{"formula": "TiAl3-type VPt3", "xc": "HISS", "calculated E_gap [eV]": 0.00}
{"formula": "Co2AgSn4", "sg": "R-3m", "xc": "PET-OMat-S (machine-learned potential)", "lowest optical phonon frequency at Γ (imaginary shown as negative) [cm^-1]": 65.26}
{"formula": "AuIn5S4Se4", "sg": "P-42m", "xc": "r2SCAN", "calculated Eg^dir [eV]": 0.760}
{"formula": "Ba2CdN2", "sg": "I4/mmm", "case": "+1% uniaxial strain along [110], other dimensions held", "xc": "WC", "calculated Eg^dir [eV]": 0.421}
{"formula": "ScIn6GaN8", "sg": "P3m1", "xc": "SevenNet-0+D3(BJ) (machine-learned potential)", "elastic stiffness coefficient c44 [GPa]": 41.71, "νH": 0.338, "isotropic aggregate VP [km/s]": 5.530, "speed of sound (shear waves, polycrystal) [km/s]": 2.734, "Debye temperature ΘD from the average sound velocity [K]": 370.5}
{"formula": "Al4CO4", "sg": "Cmc21", "case": "+1.5% uniaxial strain along [001]", "xc": "r2SCAN+D4", "mean atomic volume [Å³/atom]": 12.3, "observed": "unstrained Al4CO4 (Cmc21): volume = 12.46 Å³/atom (diffraction)"}
{"formula": "CoPtF6", "sg": "R-3", "xc": "PBEsol", "calculated E_gap [eV]": 0.36}
{"formula": "Fe2CoPd9", "sg": "P4/mmm", "xc": "r2SCAN-L", "net magnetic moment μ [μB/atom]": 0.97}
{"formula": "NaScW2O8", "sg": "P-3m1", "xc": "r2SCAN", "mean atomic volume [Å³/atom]": 15.6}
{"formula": "V2PdHgS4", "sg": "P312", "xc": "PET-MAD-S 1.6 (machine-learned potential)", "remark": "without LO-TO splitting", "highest optical phonon frequency at Γ [cm^-1]": 486}
{"formula": "TiPtTe4", "sg": "P2/m", "xc": "r2SCAN+D3(BJ)", "lattice parameter a [Å]": 6.048, "unit-cell parameter b [Å]": 3.944, "lattice constant c [Å]": 6.748, "ρ [g/cm^3]": 7.772, "average distance from each atom to its closest neighbor [Å]": 2.719, "angle β between the conventional lattice vectors a and c [degrees]": 90.49}
{"formula": "Au4Ag4Cd", "sg": "I4/mmm", "xc": "r2SCAN", "N(E) within ~0.2 eV of EF [states/eV per atom]": 0.266}
{"formula": "CsRb3Pb2Sb4", "sg": "Amm2", "xc": "SCAN", "remark": "doubtful", "N(E) within ~0.2 eV of EF [states/eV per atom]": 0.842}
{"formula": "C4H6N2S2Sn", "sg": "Pmmn", "case": "at a pressure of 4 GPa", "xc": "LDA", "calculated Eg^dir [eV]": 3.446}
{"formula": "RbKNaSb", "sg": "P-6m2", "xc": "LDA", "harmonic average of the effective mass of holes over crystal directions [m_e]": 0.661, "total energy with respect to the P-3m1 structure [meV/atom]": 4.02}
{"formula": "Mg3Be2Se4Te", "sg": "R3m", "xc": "r2SCAN", "mean atomic volume [Å³/atom]": 23.7}
{"formula": "Mo2S3Te", "case": "nanosheet", "xc": "HSE06", "remark": "doubtful", "electron affinity [eV]": 4.46}
{"formula": "Lu5Se4S", "sg": "I4/mmm", "case": "-3% biaxial strain in the (001) plane", "xc": "PET-MAD-S 1.6 (machine-learned potential)", "energy difference ΔE with respect to the unstrained lattice [meV/atom]": 31.73, "average in-plane normal stress (+ tensile, − compressive) [GPa]": -8.428}
{"formula": "Pt2Sn3", "sg": "P63/mmc", "xc": "r2SCAN", "N(E) within ~0.2 eV of EF [states/eV per atom]": 0.309}
{"formula": "Pt2Pb5", "sg": "R-3m", "xc": "r2SCAN+rVV10", "N(E) within ~0.2 eV of EF [states/eV per atom]": 0.473}
{"formula": "Mo3VSe3Te5", "sg": "P3m1", "xc": "BEEF-vdW", "remark": "doubtful: it includes the strain energy of another functional's geometry", "formation energy per atom [eV/atom]": -0.37}
{"formula": "alpha-carbon monoxide", "xc": "r2SCAN+D4", "calculated Eg^dir [eV]": 6.468}
{"formula": "Mg4Te2I3Br", "sg": "Cm", "xc": "r2SCAN+D3(BJ)-ATM", "harmonic average of the effective mass of holes over crystal directions [m_e]": 0.500}
{"formula": "CrIrTe", "sg": "Cmcm", "xc": "optB88-vdW", "formation energy per atom [eV/atom]": -0.16}